Compound & Symmetry & Case & experiment & Theory & Result \\
\hline
Al2SeS & R3m & - & - & rev-vdW-DF2 & density 2.93 g/cm³; decomposition energy ΔEd (compound minus competing phases) 20 meV atom⁻¹ \\
ThTc2B2 & Fddd & - & - & PBEsol & formation energy per atom -0.3 eV/atom \\
Cs2SiTeSe2 & C2/m & - & - & r²SCAN & density 3.98 g/cm³; decomposition energy ΔEd (compound minus competing phases) 15 meV atom⁻¹; E_coh 3.29 eV/atom \\
titanium dioxide-II & - & - & TiO2 (P42/mnm): volume 10.41 Å³/atom (diffraction) & r²SCAN & volume 10 A^3/atom \\
ATS-type GaPO4 with Si and a proton & - & - & - & r2SCAN-D4 geometry with tabulated atomic radii & maximum free sphere diameter Df 5.9 Å \\
Si: silicon with 3 Ag and 1 H added, structure ab4b3d & - & - & - & PBEsol & energy referenced to the starting point -0.08 eV \\
doped AlGa3As3P layer (d = 1.25 µm, N = 1·10¹⁵ cm⁻³) & - & - & - & PBE phonon scattering with HSE06-matched bands in an energy-diffusion equation & electron drift speed at breakdown 0.559 10⁷ cm/s \\
NaLaFeH6 & F-43m, cubic & - & - & r²SCAN & net spin moment 0.0 μB per atom \\
ZnBeS2 & P3m1, trigonal & - & - & HSE06 & calculated minimum direct energy gap 4.48 eV \\
TaNbMo & Fmm2 & (010) surface & - & r²SCAN & surface energy σ 2.6 J m-2 \\
Sr2Pd2Al & Immm, orthorhombic & (011) slab & - & PBE & electron work function 2.6 eV \\
ThInPo & P4/nmm & - & - & r²SCAN & formation energy per atom -0.8 eV/atom \\
TaBO4 & I41/amd & gap: HSE06, wavelength: 589, thickness: 500 & - & an independent-particle absorption spectrum (r2SCAN, shifted to HSE06's gap) & calculated absorption onset relative to the band gap 0.18 eV; spread in the absorption edge across light polarizations 0.17 eV; α(589 nm) 0.00 per μm; photovoltaic efficiency limit for an absorber thickness of 500 nm 0.0 %; RI at 589 nm 2.13; birefringence at 589 nm 0.059 \\
HgFe12O13Cl12 & Pm, monoclinic & - & - & r2SCAN+U & maximum on-site magnetic moment 3.91 μB; magnetization 0.00 T; energy advantage of parallel spin alignment over the best alternative arrangement -107 meV per magnetic atom \\
eitelite Na2Mg(CO3)2 & - & - & - & HSE06+D3 & net spin moment 0.0 μB per atom \\
WS2 containing 10^20.61 Ta atoms/cm³, grown at 1100 °C and anion richness 0.8 (0 = anion-poor, 1 = anion-rich) & - & - & - & r2SCAN & common logarithm of the number of holes per cubic centimeter 20.61; chemical potential excess over saturation -0.160 eV \\